rock-salt GaP (Fm-3m) by DFT-LDA -> volume 16.1 Å³/atom [measured: GaP (F-43m): volume 20.24 Å³/atom (diffraction)]